First-principles data

Calculations on InCrSn2Cl8 (P-1) with r2SCAN+U+rVV10 yield a m(Cr) of 2.72 μB.
Calculations on NiRh5Ir6 (Immm) with r2SCAN yield a m(Ni) of 0.71 μB.
Calculations on cubic spinel CuRh2O4 with r2SCAN+U yield a m(Cu) of 0.24 μB, a m(Rh) of 0.18 μB and a m(O) of 0.08 μB. Experimentally, CuRh2O4 (I41/amd) has an ordered moment of 0.56 μB (for Cu, reduced by quantum fluctuations, at 4 K, by neutron diffraction, on a powder).
With r2SCAN, we obtain for ScTi2In (Cmcm) a m(Sc) of 0.33 μB, a m(Ti) of 1.29 μB and a m(In) of -0.09 μB.
With r2SCAN, we obtain for Co5Si (P4/mmm) a m(Si) of -0.04 μB.
With r2SCAN+U, we obtain for AgNiPdO4 (Imma) a m(Ag) of -0.14 μB and a m(Ni) of 1.33 μB.
Calculations on V2MnSi (Ama2) with r2SCAN yield a m(Mn) of 1.53 μB.
With r2SCAN, we obtain for quaternary Heusler MnCoNiSn a m(Mn) of 3.79 μB, a m(Co) of 1.59 μB and a m(Ni) of 0.65 μB.